* wurtzite ZnS (P63mc): PET-OMat-S+D3(BJ) (machine-learned potential) lowest optical phonon at the zone centre (negative if imaginary) 68.64 cm⁻¹
* α-cristobalite SiO2 (P41212): DFT-PBEsol lowest optical phonon at the zone centre (negative if imaginary) 45.23 cm⁻¹, mean electronic relative permittivity 2.254 [expt.: electronic permittivity 2.211 (in the basal plane)]
* Sn3HfO8 (R-3): MACE-MPA-0 (machine-learned potential) lowest optical phonon at the zone centre (negative if imaginary) -113.5 cm⁻¹
* CdZnS2 (Pmn21): DFT-PBE lowest optical phonon at the zone centre (negative if imaginary) 45.31 cm⁻¹, mean electronic relative permittivity 6.022, long-wavelength refractive index (mean over directions) 2.454
* GeBiSbSe4 (I-4m2): DFT-PBE lowest optical phonon at the zone centre (negative if imaginary) -134.6 cm⁻¹
* zinc tin arsenide (ZnSnAs2) (P3m1): PET-OMat-S (machine-learned potential) lowest optical phonon at the zone centre (negative if imaginary) 38.64 cm⁻¹
* hexagonal-diamond germanium (P63/mmc), uniaxially strained by +1% along [11-20], zero transverse strain: PET-MAD-S 1.6 (machine-learned potential) lowest optical phonon at the zone centre (negative if imaginary) 60.42 cm⁻¹
* Ge2CO6 (C222): DFT-PBE lowest optical phonon at the zone centre (negative if imaginary) -172.3 cm⁻¹
* InScN2 (P3m1): DFT-PBE lowest optical phonon at the zone centre (negative if imaginary) 120.1 cm⁻¹
* CsKH6GeO6 (R3): SevenNet-0 (machine-learned potential) lowest optical phonon at the zone centre (negative if imaginary) 69.83 cm⁻¹
* RbCaInP2 (P-4m2), +1.2% biaxial strain parallel to (001): MACE-MPA-0 (machine-learned potential) lowest optical phonon at the zone centre (negative if imaginary) 25.68 cm⁻¹
* PbSnSSe (R3m): PET-OMAD-S (machine-learned potential) lowest optical phonon at the zone centre (negative if imaginary) 39.94 cm⁻¹
* TiSiC2 (P-4m2): DFT-PBE lowest optical phonon at the zone centre (negative if imaginary) 265.7 cm⁻¹
* PbGe2SiO8 (Cmmm): MACE-MPA-0+D3(BJ) (machine-learned potential) lowest optical phonon at the zone centre (negative if imaginary) 97.48 cm⁻¹
* Al4P3As (Amm2): DFT-PBEsol lowest optical phonon at the zone centre (negative if imaginary) 81.45 cm⁻¹, mean electronic relative permittivity 8.585, long-wavelength refractive index (mean over directions) 2.930
* rock-salt NaCl (Fm-3m), -1.5% uniaxial strain along [111]: PBE+D3 lowest optical phonon at the zone centre (negative if imaginary) 151.6 cm⁻¹, mean electronic relative permittivity 2.507, long-wavelength refractive index (mean over directions) 1.583, birefringence (extraordinary less ordinary index) -0.003 [expt.: unstrained NaCl (Fm-3m): electronic permittivity 2.34; unstrained NaCl (halite, cubic, Fm-3m): refractive index 1.544 (at 589 nm)]
* CaMg2PBi (P3m1): PET-OMAD-S (machine-learned potential) lowest optical phonon at the zone centre (negative if imaginary) 102.5 cm⁻¹
* AlGaF6 (R-3), +1.5% biaxial strain in the (0001) plane: DFT-PBE lowest optical phonon at the zone centre (negative if imaginary) 86.21 cm⁻¹, mean electronic relative permittivity 2.084, long-wavelength refractive index (mean over directions) 1.444, birefringence (extraordinary less ordinary index) 0.000
* GaInAsSb (P3m1): MACE-MPA-0 (machine-learned potential) lowest optical phonon at the zone centre (negative if imaginary) 44.32 cm⁻¹
* Ga2AlSbAs2 (P3m1): PET-OMat-S+D3(BJ) (machine-learned potential) lowest optical phonon at the zone centre (negative if imaginary) 46.48 cm⁻¹
* MgZnTe2 (P-4m2), +1% biaxial strain parallel to (001): DFT-PBEsol lowest optical phonon at the zone centre (negative if imaginary) 55.34 cm⁻¹, mean electronic relative permittivity 7.175, long-wavelength refractive index (mean over directions) 2.679
* Pb2SeTe (P4mm): DFT (LDA) lowest optical phonon at the zone centre (negative if imaginary) -28.50 cm⁻¹
* HgSiNAs (P3m1): PET-OMAD-S (machine-learned potential) lowest optical phonon at the zone centre (negative if imaginary) 56.78 cm⁻¹
* TaGeC2 (P63mc): DFT (LDA) lowest optical phonon at the zone centre (negative if imaginary) 49.13 cm⁻¹